How well do first-principles methods describe Tl(NO3)3·3H2O (R-3)?

### Volume
| source | value | notes |
|---|---|---|
| r²SCAN+rVV10 | 9.52 Å³/atom | calculated |
| expt. | 9.98 Å³/atom | diffraction |